DFT results

crystal  symmetry  system  theory  result  measured
LiTl  Cmcm  spin-restricted  r2SCAN  mean atomic volume 21.4 Å3/atom  LiTl (Pm-3m): volume = 20.27 Å³/atom (diffraction)
(1 0 5)-oriented Ti5In4Al surface  P4/mmm  -  PBEsol  surface formation energy 1.46 J/m2  -
Hg2CdTe2Se  Imm2  -  HSE06  calculated electronic band gap 0.31 eV  -
(10-11)-oriented Zr2GaN surface  P6_3/mmc  -  r2SCAN  WF 3.78 eV  -
Fe2Pt  Fd-3m  -  PBEsol+DMFT at 600 K with a fixed double counting  magnetic-ion share of the DMFT DOS at the gap edge where that share is smaller (0 if gapless or if a wide band sets the gap) 0.00 %; mean persistent Fe moment (DMFT) 2.14 μB  -
GeI2Cl2  C2/c  (111) surface  r2SCAN+rVV10  surface formation energy 0.09 J/m2  -
Zn3MnS4  P3m1  -  r2SCAN+rVV10  net magnetization after relaxing the spin orientations 0.00 T; stabilisation of the most favourable collinear or non-collinear magnetic structure with respect to FM 160 meV per magnetic atom  -
BaVSi2O7  Cmcm  -  r2SCAN+U  calculated density 4.07 g/cm³; formation energy with respect to competing phases -11 meV atom⁻¹  BaVSi2O7 (suzukiite, Ama2): density = 4.03 g/cm³ (from X-ray cell; natural, contains about 3.2% SrO)